RPBE predicts that a two-dimensional crystal of AlAuSe2 (biaxially strained in plane by +1.5%) has a computed direct gap Eg,dir of 0.721 eV.
HSE06@PBE predicts that AlCdGaS4 [P2] (+2% strain along the [100] axis, no transverse cell relaxation) has a computed direct gap Eg,dir of 3.313 eV.
PBEsol predicts that BaCaO6Sn2 [P4/mmm] has a computed direct gap Eg,dir of 1.511 eV.
GLLB-SC predicts that Cd2MgSSe2 [Imm2] ((001) in-plane biaxial strain of -2.4%) has a computed direct gap Eg,dir of 2.409 eV.
HSE06@PBE gives rock-salt LiBr [Fm-3m] (+5.4% shear strain between [001] and [110]) a computed direct gap Eg,dir of 5.832 eV. In the lab, unstrained LiBr (rock salt, Fm-3m) shows a band gap of 7.6 eV (mostly low-temperature values).
PBEsol gives Ba2Hf3O9Sr [Pmm2] a computed direct gap Eg,dir of 3.742 eV.
BLYP gives TlPbI2Br [P4/mmm] (at 3 GPa) a computed direct gap Eg,dir of 1.227 eV.
PBE0 gives GaIn3Sb4 [Amm2] (+3.6% axial strain in the [010] direction) a computed direct gap Eg,dir of 0.755 eV.
PBE0 predicts that Br4Cs6O [R-3c] ((10-10) in-plane biaxial strain of -1.5%) has a computed direct gap Eg,dir of 3.839 eV.
HSE06@PBE predicts that HfO8Si3 [Fmm2] has a computed direct gap Eg,dir of 6.544 eV.
PBE gives a two-dimensional crystal of Se2Zr (+2.4% uniaxial strain along the shortest lattice vector, other dimensions fixed) a computed direct gap Eg,dir of 1.020 eV.
HSE06 predicts that I6Na3Sc [Fm-3m] has a computed direct gap Eg,dir of 3.325 eV.
HSE06@PBE predicts that K4P3I3 [Cm] (on the lattice of K4P3Br3) has a computed direct gap Eg,dir of 2.378 eV.
GW (G0W0 from PBEsol) predicts that Cu2GaInO4 [P2/m] has a computed direct gap Eg,dir of 1.757 eV.
HSE06 gives AlAs6GaIn4 [P3m1] a computed direct gap Eg,dir of 0.763 eV.
GW (G0W0 from PBE) gives SnPtS4 [P-3m1] (+2.25% biaxial strain in the (0001) plane) a computed direct gap Eg,dir of 1.646 eV.
HSE06@PBE predicts that famatinite-type AlAs4Ga3 has a computed direct gap Eg,dir of 1.587 eV. Experimentally, Ga0.75Al0.25As (alloy, F-43m) has a band gap of 1.81 eV (film, 300 K, direct, reflectivity).
HSE06@PBE gives 1T-HfSe2 [P-3m1] a computed direct gap Eg,dir of 2.281 eV. Measurements on it find a smallest direct gap of 2.02 eV (1T, reflectivity).
PBEsol gives Sn3Si5 [C2/c] a computed direct gap Eg,dir of 0.491 eV.
GW (G0W0 from PBE) predicts that cubic BaO3Ti [Pm-3m] ((110) in-plane biaxial strain of +3%) has a computed direct gap Eg,dir of 2.783 eV. When unstrained BaO3Ti (Pm-3m) is measured, the band gap is 3.41 eV (thermal gap from high-temperature equilibrium conductivity (above 600 C), conductivity minimum vs PO2).
HSE06@PBE predicts that Ca6SnO8 [Fm-3m] has a computed direct gap Eg,dir of 4.976 eV.
HSE06 predicts that LaO4Ta [P-4m2] has a computed direct gap Eg,dir of 4.040 eV.
PBE0@PBE gives GeO2 [C2/c] ((001) in-plane biaxial strain of +1.6%) a computed direct gap Eg,dir of 5.942 eV. Measurements on unstrained GeO2 (rutile, P42/mnm) find a band gap of 4.68 eV (10 K, optical absorption).
PBE0@PBE gives SnGeN2 [Ima2] (+1.5% biaxial strain in the (010) plane) a computed direct gap Eg,dir of 2.893 eV.